Simulation summary

| crystal | symmetry | case | theory | remark | result | measured |
|---|---|---|---|---|---|---|
| Na2BaSi4 | Ima2 | (010) surface | r2SCAN+rVV10 | - | electron affinity (semilocal DFT) 1.66 eV; VBM depth below vacuum (semi-local functional) 2.89 eV | - |
| Sr2RhCu | R3m | - | r²SCAN | - | density 4.55 g/cm³; E_hull (compound itself excluded from the hull) -39 meV atom⁻¹; cohesive energy of the solid 3.45 eV atom⁻¹; D(E_F) 0.61 per eV per atom | - |
| wolframite InO4Ta | P2/c | - | HSE06 | - | atomic volume 12.1 Å3/atom | volume = 11.98 Å³/atom (diffraction) |
| EuAuHg2 | Cmcm | - | r²SCAN | - | atomic volume 24.5 Å3/atom | - |
| monoclinic Cl8Li2Mg3 | C2/m | - | r2SCAN+rVV10 | - | formation energy from the elements -2.19 eV atom⁻¹ | - |
| tetragonal CdO4Zn3 | I-42m | - | the study of doping limits (r2SCAN, against HSE06's band edges) | - | p-type doping limit relative to the valence band maximum 0.16 eV; n-type doping limit (E_CBM − E_F) -1.89 eV | - |
| trigonal IKNiO6 | P312 | - | r2SCAN+U | - | density 4.12 g/cm³; E_hull (compound itself excluded from the hull) 13 meV atom⁻¹ | - |
| orthorhombic AgGaMg2S4 | Pmn21 | - | the study of doping limits (r2SCAN, against HSE06's band edges) | - | p-type doping limit relative to the valence band maximum 0.91 eV; n-type doping limit (E_CBM − E_F) 0.901 eV | - |
| Al72PoO71N24 | Cm | - | r²SCAN | - | atomic volume 9.2 Å3/atom | - |
| KPtIn3 | Pnma | (101) surface | r²SCAN | - | r2SCAN-calculated energy of nondissociative adsorption of H2 -0.07 eV | - |
| monoclinic NiO8Ta2Zn2 | C2/c | - | r2SCAN+U | the magnetic order is undecided | largest atomic magnetic moment 1.72 μB; μ_0M 0.16 T; E(lowest non-FM order) − E(FM) 0.0 meV per magnetic atom | - |
| triclinic Cu16La15O48Sn | P1 | - | r2SCAN+U | - | formation energy from the elements -2.19 eV atom⁻¹ | - |
| tetragonal Hf3Te2 | I4/mmm | - | rev-vdW-DF2 | - | sliding barrier ΔE_slide 8.15 meV/Å^2; interlayer sliding barrier (at the harder gap if there are two) 8.15 meV/Å^2 | - |
| KMgBi | P4/nmm | - | r²SCAN | - | atomic volume 33.6 Å3/atom | - |
| hexagonal CuLaZn | P-62m | - | r²SCAN | - | density 7.09 g/cm³; E_hull (compound itself excluded from the hull) 38 meV atom⁻¹; cohesive energy of the solid 3.36 eV atom⁻¹; D(E_F) 0.82 per eV per atom | - |
| hexagonal InMg2 (20-21) surface | P-62m | - | r²SCAN | - | specific surface energy 0.67 J/m2 | - |
| orthorhombic In2IrSr (010) surface | Cmcm | - | RPBE | - | RPBE adsorption energy of O -0.76 eV; RPBE adsorption energy of N 0.79 eV; RPBE adsorption energy difference E_ads(N) − E_ads(O) 1.552 eV | - |
| Rb2Hg3Se4 | Ibam | - | r2SCAN+rVV10 | - | density 6.61 g/cm³; E_hull (compound itself excluded from the hull) -43 meV atom⁻¹; cohesive energy of the solid 2.33 eV atom⁻¹ | - |
| orthorhombic Ba4Cu2Si21 | Ama2 | - | r²SCAN | - | modulus of rigidity 61 GPa; modulus of elasticity 146 GPa | - |
| triclinic CrHf2O6 | P-1 | - | r2SCAN+U | - | modulus of rigidity 118 GPa; modulus of elasticity 302 GPa | - |
| Lu2MgS4 | Fd-3m | - | r2SCAN+rVV10 | - | computed band gap 2.28 eV | - |
| monoclinic MnSb2Se4 | C2/m | - | HSE06 | - | computed smallest valence-to-conduction band separation at the same k-point 1.60 eV | - |
| orthorhombic B2Ni6Si | Immm | - | PBEsol | - | magnetization M 0.00 μ_B/atom | - |
| thortveitite-type As2Cu2O7 (110) surface | - | - | r²SCAN | on (110), next to Cu and O | r2SCAN H2* dissociation barrier 0.68 eV; dissociative adsorption barrier of gas-phase H2 (r2SCAN) 0.531 eV; E_FS(H2 dissociation, adjacent fragments, r²SCAN) 0.24 eV; energy of the H2 dissociation transition state with the r2SCAN functional 0.53 eV | - |
| tetragonal MnNi6Zn (201) surface | P4/mmm | - | r²SCAN | - | specific surface energy 2.00 J/m2 | - |
| AgAlTe2 | I-42d | - | r2SCAN+rVV10 | - | bulk modulus 50 GPa | - |
| orthorhombic GaNb5 | Cmmm | - | r²SCAN | - | formation energy from the elements -0.15 eV atom⁻¹ | - |
| monoclinic BiO4Sc (100) surface | P2/c | - | r²SCAN | - | specific surface energy 1.07 J/m2 | - |
| triclinic Fe7InO32P8 | P1 | - | r2SCAN+U | the magnetic order is undecided | largest atomic magnetic moment 3.86 μB; μ_0M 0.08 T; E(lowest non-FM order) − E(FM) -14 meV per magnetic atom | - |
| HgIn4As4Se | R3m | - | HSE06+D3 | - | atomic volume 27.5 Å3/atom | - |
| AgSn2Te3 | P-3m1 | (01-12) surface | r2SCAN+rVV10 | - | work function Φ 4.68 eV | - |
| C36 Fe2Zr (0001) surface | - | - | r²SCAN | - | specific surface energy 2.40 J/m2 | - |